Calculated properties

| Crystal | Space group | System | Method | Remark | Calculated electronic band gap [eV] | expt. |
|---|---|---|---|---|---|---|
| NaLiScMnSe₄ | P2/m | - | M06-SX | - | 0.00 | - |
| Ba₂Bi₃ intermetallic | Immm | -2% (001) biaxial strain | HSE | - | 0.00 | unstrained Ba2Bi3 (Immm): band gap 0 eV (a metal, no gap) |
| Mg₂Y₃Ag intermetallic | P4/mmm | - | r2SCAN+D3(BJ)-ATM | - | 0.00 | - |
| BaLuO2Cl | P4mm | - | HSE | - | 4.72 | - |
| InTe | Fm-3m | +2.4% biaxial strain in the (111) plane | GGA-PBEsol | - | 0.00 | unstrained InTe (I4/mcm): band gap 0.22 eV (polycrystal, optical absorption) |
| MgO | P3m1 | on the lattice of ZnO | LDA | - | 3.61 | unstrained MgO (rock-salt, Fm-3m): band gap 7.8 eV (approximate) |
| NiPd | R-3m | - | PBEsol+DMFT | - | 0.00 | - |
| AuCuS (gold copper sulfide) | Cmcm | - | HSE | - | 0.83 | - |
| Be2Zn3CdSe2Te4 | C2 | -2% uniaxial strain along [100] | HSE | - | 2.12 | - |
| MgCuAl intermetallic | Imma | - | GAM | - | 0.00 | - |
| Zr₂RuVN₄ (zirconium ruthenium vanadium nitride) | P3m1 | - | HISS | - | 0.00 | - |
| ScRu₆P₄ (scandium ruthenium phosphide) | P6̄m2 | - | rev-vdW-DF2 | - | 0.00 | - |
| CsPbInCl₆ (cesium lead indium chloride) | P312 | uniaxial strain ε = -0.8% along [112̄0] | HSE | - | 4.59 | - |
| InNbO₄ (indium niobium oxide) | Pnc2 | +2.4% (001) biaxial strain | DD-r2SCANH | - | 5.27 | - |
| ScVO₄ (scandium vanadium oxide) | P2/c | uniaxial strain ε = -0.8% along [010] | LDA | - | 1.81 | unstrained ScVO4 (I41/amd): optical gap 3.49 eV (77 K, lowest band of the luminescence excitation spectrum) |
| TaTiGe (tantalum titanium germanide) | I4/mmm | - | HSE12s | - | 0.00 | - |
| YAuSe₂ (yttrium gold selenide) | R3̄m | - | DD-r2SCANH | - | 2.68 | - |
| Sc₂Ag₃ intermetallic | I4/mmm | at a pressure of 2.5 GPa | HSE | - | 0.00 | - |
| MgNi₂B₂ (magnesium nickel boride) | I4/mmm | - | HSE | - | 0.00 | - |
| Na2LiInI4 | I4/mmm | - | SCAN | - | 1.89 | - |
| In₂Ga₂AsSbP₂ | Pm | at a pressure of 2 GPa | PBEsol+D3 | doubtful: the gap is so narrow that the bands may be crossed or inverted | 0.04 | - |
| GaAlSb₂ (gallium aluminum antimonide) | I4̄2d | - | r2SCAN+D3(BJ) | - | 1.12 | - |
| ZrPtSe2Te2 | P3m1 | - | HSE | - | 0.00 | - |
| TaNiSb (tantalum nickel antimonide) | P6₃/mmc | - | LDA | - | 0.00 | - |